Computed values

BiO3Rb (space group Fd-3m) by r²SCAN → formation enthalpy -1.23 eV per atom
HfLi2MoO6 (space group R3) by r2SCAN+U → B0 117 GPa
rhenium dioxide (space group Pbcn), wavelength: 1550, thickness: 10 by r2SCAN, for the best-conducting or the mean polarisation → lowest plasmon excitation energy (polarization-averaged or polarized along the best-conducting direction) 0.82 eV
Cu2LiS4V (space group P-42m) by HSE06 → calculated band gap Eg 1.95 eV
Nb4O8Sr3Te (space group P2_1/m), temperature: 300 by HSE06 → highest principal lattice thermal conductivity at 300 K from the Peierls–Boltzmann equation with the HSE06 hybrid functional 12.64 W/m·K, mean phonon thermal conductivity κph at 300 K for isotopically pure material (Boltzmann transport, HSE06) 9.01 W/m·K, Γ_4ph/Γ_total of heat-carrying modes (300 K, BTE, HSE06) 4.8 %, HSE06 BTE mean free path Λ50 at 50% thermal conductivity accumulation at 300 K 19.8 nm, κL along a at 300 K (HSE06, BTE) 12.64 W/m·K, κph,b (300 K, HSE06 BTE) 12.38 W/m·K
SiS2 (space group P42/nmc), (001) surface by r2SCAN+rVV10 → ionization energy 5.88 eV
magnesium chromite (space group Fd-3m), temperature: 600 by Boltzmann equation in the hybrid HSE06 (remark: without scattering by spins) → HSE06-BTE ⟨κl⟩ at 600 K 24.55 W/m·K, min. principal κL (600 K, BTE, HSE06) 24.55 W/m·K, lattice thermal conductivity anisotropy ratio κ_max/κ_min at 600 K (BTE, HSE06) 1.00
S10Se14Te6W15 (space group P-6) by r2SCAN with independent particles and HSE06's gap, at long wavelengths → independent-particle birefringence Δn in the long-wavelength limit 0.642, long-wavelength refractive index (IPA) 3.59
HfNb5 (space group P-3m1), (11-20) surface by r2SCAN+rVV10 → workfunction 4.62 eV
Bi6Sb2SeSn (space group R3m) by r2SCAN+rVV10 → rigidity modulus 20 GPa, elastic modulus 50 GPa
La7Mg2N8 (space group P-3m1) by r²SCAN → cell volume per atom 17.4 Å3/atom
ytterbium monoxide (space group Fm-3m), temperature: 600 by HSE06 → component of the lattice thermal conductivity tensor along c at 600 K (DFT-HSE06, BTE) 5.17 W/m·K
AsSSc (space group P3m1), spin-orbit: if heavy by r²SCAN → logarithmic average phonon frequency ω_log 23.8 meV, London magnetic penetration depth of the defect-free crystal (r2SCAN plus any SOC correction) 106 nm, ξ0 (clean limit, r2SCAN + any SOC correction) 355 nm, relative spread of the superconducting gap over the Fermi surface (r2SCAN, with any SOC correction) 68 %, λep⟨(ħω)²⟩ in r²SCAN, including any correction for spin–orbit coupling 321 meV²
O14Si4SrTa2 (space group Cm) by r²SCAN → formation enthalpy -3.11 eV per atom
vanadium monoxide (space group Pmmn), element: V by harmonic phonons in HSE06 (as a correction to r2SCAN's, with PBEsol+U's Born charges) → lowest zone-center optical phonon frequency (HSE06, imaginary shown as negative) 197 cm^-1, ω_max(Γ) (HSE06, no LO-TO splitting) 479 cm^-1, HSE06 frequency of the lowest cell-doubling zone-boundary mode (imaginary modes shown as negative) 137 cm^-1, largest imaginary phonon frequency (HSE06, given as negative, 0 if none) 0 cm^-1, HSE06 maximum phonon frequency ω_max 622 cm^-1, mean phonon wavenumber at the HSE06 level 350 cm^-1
AcTaO4 (space group Pbca) by r²SCAN → formation enthalpy -3.39 eV per atom
Ca4Tm9H4O8F15 (space group P21/m) by r²SCAN → rigidity modulus 54 GPa, elastic modulus 139 GPa
cadmium germanium phosphide chalcopyrite by an optimally tuned hybrid with spin-orbit coupling → calculated band gap Eg 1.57 eV [lab value: band gap 1.8 eV]
As2GaLiZn (space group P-4m2) by r²SCAN → formation enthalpy -0.48 eV per atom
O2PtSr (space group Pmmm) by r²SCAN → cell volume per atom 14.3 Å3/atom
As4Ga2MgSi2 (space group C2/m) by r2SCAN+rVV10 → density ρ 4.26 g/cm^3, signed distance to the hull of all other phases (positive above) 84 meV per atom, atomization energy per atom 3.60 eV per atom
Ag3AsIn4S6 (space group R3) by r²SCAN → cell volume per atom 25.2 Å3/atom
VSbO5 (space group C2/c) by r2SCAN+rVV10 → magnetic moment 0.00 μB per atom
Hg2Pb2RaTh (space group P-6m2) by PBEsol → logarithmic average phonon frequency ω_log 6.9 meV, electron–phonon coupling constant times mean square phonon energy 7 meV²
HgCd2ZnSb4 (space group P21) by HSE06 → calculated band gap Eg 0.28 eV
O6Pb2TiV (space group P4mm) by r2SCAN+U → density ρ 7.52 g/cm^3, signed distance to the hull of all other phases (positive above) 6 meV per atom
ClF3H7P (space group P1) by r2SCAN+rVV10 → B0 15 GPa
AlMo3Re4 (space group Im-3m) by PBEsol → magnetic moment 0.00 μB per atom
Mg5Mo4O24Re2 (space group P-1) by r²SCAN → formation enthalpy -2.30 eV per atom
LiPtTe (space group F-43m) by r2SCAN+rVV10 → rigidity modulus 25 GPa, elastic modulus 69 GPa
As2Ba3F4Mg2 (space group I4/mmm) by r²SCAN → cell volume per atom 22.3 Å3/atom
(1 0 0) Ge3Hf4O16Rb4 surface (space group P-4) by r²SCAN (remark: perhaps lowered by a distortion) → surface energy 0.56 J m-2